Simulation summary

According to DFT-r2SCAN, MoC2 (P6/mmm) (on the lattice of MoB2) has a density of states within about 0.2 eV of the Fermi level of 0.682 states/eV per atom and a mean Fermi velocity of 6.116 10⁵ m/s.
According to DFT-PBEsol, Be2Cd3Se4Te (R3m, rhombohedral) has an energy of formation of -0.5 eV per atom.
At the DFT-r2SCAN level, CoMnSi (Cm, monoclinic) (remark: not the ground state; doubtful) shows a density of states within about 0.4 eV of the Fermi level of 0.407 states/eV per atom, a spin polarisation near the Fermi level of 43.51 % and a largest spin moment on one atom of 3.078 μB. When CoMnSi (Pnma) is measured, the ordered moment is 2.6 μB (for Mn, at 4.2 K, by neutron diffraction).
According to PBEsol+DMFT, Nb2CO2 (R-3m, rhombohedral) has a largest lasting moment of a d shell in the paramagnet of 0.052 μB, a largest instantaneous moment of a d shell of 1.579 μB and a mass enhancement of the quasiparticles of 1.066.
According to DFT-PBEsol, Na2Li2CaBi2 (R-3m) (remark: doubtful) has a hole mass (harmonic mean over directions) of 0.117 m_e.
According to rVV10, C16H10HgN4S4 (C2, monoclinic) ((001) plane strained biaxially by -0.8%) has a volume of 12 Å³ per atom. As measured, unstrained C16H10HgN4S4 (C2) has a volume of 12.51 Å³/atom (105 K, diffraction).
At the DFT-r2SCAN level, Mg3Nb2Se8 (C2/m) (remark: doubtful) shows a mean electron mass of 1.67 electron masses.
According to DFT-HSE06, BaSe (P63/mmc) has a volume of 44 Å³ per atom. Experimentally, BaSe (Fm-3m) has a volume of 35.94 Å³/atom (diffraction).
At the PBEsol0 level, SnZrPtSe6 (P312, trigonal) (lattice fixed to that of HfZrSnSe6) shows a computed smallest direct gap of 2.001 eV.
According to DFT-HSE06, HfCu2MgTe4 (I-42m, tetragonal) (remark: doubtful) has a mean electron mass of 0.45 electron masses.
At the DFT-HSE06 level, Cu3AgPb2Te6 (P1) (-1.5% uniaxial strain along [001]) shows a volume of 31 Å³ per atom.
At the DFT-r2SCAN level, HgRb2F6 (Fm-3m, cubic) (uniaxially strained by -1.6% along [001]) shows a density of 5.037 g/cm³, a mean distance to the nearest neighbour of 2.299 Å, a shortest distance from Hg to its first shell of neighbours of 2.061 Å, a longest distance from Hg to its first shell of neighbours of 2.110 Å and a mean transverse strain of 0.938 %.
According to DFT-r2SCAN, Cd6S2Se3Te (Pm, monoclinic) (uniaxially strained by -1.6% along [001]) has a computed band gap of 0.9 eV.
At the DFT-HSE06 level, YFe2O (Imma, orthorhombic) shows a largest spin moment on one atom of 2.602 μB.
According to DFT-r2SCAN, SnIn2Cu4 (R-3m, rhombohedral) (P = 12 GPa) has a computed band gap of 0.0 eV.
At the MACE-MPA-0 (machine-learned potential) level, SiAs2O7 (P63/m) shows a volume of 14 Å³ per atom.
At the DFT-HSE06 level, Ni2BeSi (P4/mmm, tetragonal) shows a density of states within about 0.2 eV of the Fermi level of 0.302 states/eV per atom, a mean Fermi velocity of 8.695 10⁵ m/s, a shear modulus (Hill average) of 70.42 GPa, a Young's modulus (Hill average) of 189.2 GPa, an elastic constant C11 of 232.3 GPa and an elastic constant C12 of 190.2 GPa.
At the r2SCAN+D3(BJ) level, ZrSe3 (P2_1/m, monoclinic) shows a volume of 24 Å³ per atom. Experiment gives it a volume of 23.89 Å³/atom (diffraction).
At the DFT-r2SCAN level, Cu2Sb-type MnAlGe (P4/nmm) (-0.75% biaxial strain in the (001) plane) shows a net moment of 0.7 μB per atom. In experiments on unstrained MnAlGe (Cu2Sb type, P4/nmm), the saturation moment per atom is 0.567 μB (spontaneous moment).
At the DFT (LDA) level, fcc Ar (P = 4 GPa) (remark: doubtful) shows a hole mass (harmonic mean over directions) of 1.308 m_e.
At the DFT-r2SCAN level, Mo7Ta (P4/mmm, tetragonal) (uniaxial [110] strain of -2.4%, laterally clamped) shows a mean distance to the nearest neighbour of 2.719 Å, a shortest distance from Mo to its first shell of neighbours of 2.713 Å and a longest distance from Mo to its first shell of neighbours of 2.736 Å.
According to DFT-PBEsol, GaBN2 (P3m1, trigonal) has a volume of 9 Å³ per atom.
According to PET-OMat-S (machine-learned potential), HgNa2Br4 (Cmmm, orthorhombic) (remark: without LO-TO splitting) has a top optical phonon of 171 cm⁻¹.
At the DFT-PBEsol level, PtCo2Fe5 (R3m, rhombohedral) ((0001) plane strained biaxially by +3%) shows a strain normal to the (0001) plane of -1.694 %.